Calculated properties

r2SCAN gives Cs3Rb2CuSb2 [R-3m] (+3% shear strain between [0001] and [11-20]) (remark: without LO-TO splitting) a highest optical phonon frequency at Γ of 231 cm⁻¹.
DD-RSH-CAM predicts that Sr2SeH2 [I4/mmm] has a computed lowest direct band-gap energy E_dir of 3.974 eV.
PBEsol gives ZrTiO4 [Pc] (on the lattice of HfZrO4) (remark: without LO-TO splitting) a highest optical phonon frequency at Γ of 724 cm⁻¹. In the lab, unstrained ZrTiO4 (zirconium titanate, Zr/Ti disordered, Pbcn) shows a highest zone-centre phonon of 790 cm⁻¹ (powder, Raman spectroscopy).
PBEsol gives ZrTaP [P-62m] an electronic density of states near the Fermi level (within about 0.2 eV) of 0.846 states/eV per atom, an isotropic shear modulus μ (Hill approximation) of 99.86 GPa, a Young's modulus E in the Hill approximation of 255.8 GPa, an elastic constant C11 of 310.4 GPa, an elastic constant C12 of 149.2 GPa and an elastic constant C13 of 132.0 GPa.